Simulation summary

Task: estimate the PET-OMat-S (machine-learned potential) result for Ag3Ba2In (space group Cm).
Answer: volume per atom 30 Å³/atom

Q: What does DFT (r2SCAN) give for BaBrF (space group P4/nmm) (on the lattice of SrFBr)?
A: The calculated smallest direct gap is 4.947 eV.
When unstrained BaBrF (P4/nmm) is measured, the optical gap is 7.6 eV (excitation spectrum threshold).